First-principles data

Q: What does PBE give for orthorhombic PbCaZr₂O₆ (#65)?
A: The hole mass (harmonic mean over directions) is 0.539 m_e, the shear modulus (Hill average) is 81.86 GPa, the Young's modulus (Hill average) is 207.5 GPa, the Poisson's ratio (Hill average) is 0.267 and the longitudinal speed of sound in a polycrystal is 6.427 km/s.

Q: What does SCAN give for trigonal Al₃P₂As (#156) (remark: doubtful: it includes the strain energy of another functional's geometry)?
A: The formation energy is -0.70 eV/atom.

Task: estimate the PBE result for trigonal MgHgZnTe₃ (#156) (-4.5% biaxial strain in the (0001) plane).
Answer: lattice constant a 4.351 Å, lattice constant c 11.57 Å, density 5.893 g/cm³, mean distance to the nearest neighbour 2.728 Å, shortest distance from Mg to its first shell of neighbours 2.748 Å and longest distance from Mg to its first shell of neighbours 2.805 Å

Q: What does PET-MAD-S 1.6 (machine-learned potential) give for tetragonal LaNi₂P₂ (#139) (+1% uniaxial strain along [110]) (remark: doubtful: it relaxed to a cell whose proportions differ from the given one's by over 8%)?
A: The energy relative to the unstrained cell is 0.643 meV/atom and the uniaxial stress, positive in tension is 1.348 GPa.

Q: What does PET-OMat-S (machine-learned potential) give for monoclinic ordered NiPdSi₁.₅Ge₀.₅ (#6) (remark: without LO-TO splitting)?
A: The highest zone-center phonon is 404 cm-1.

Q: What does MACE-MPA-0 (machine-learned potential) give for orthorhombic VWCN (#25) (remark: without LO-TO splitting)?
A: The highest zone-center phonon is 489 cm-1.

Task: estimate the PBE result for a 2D form of BiSbSeTe₂ (remark: doubtful).
Answer: electron affinity 4.35 eV

Task: estimate the GW (G0W0@PBEsol) result for Ga3AlN4 (P3m1) (+1% biaxial strain in the (0001) plane).
Answer: calculated smallest direct gap 3.697 eV
When Ga3AlN4 (alloy, P63mc) is measured, the band gap is 3.95 eV (film, 106 nm, 300 K, spectroscopic ellipsometry).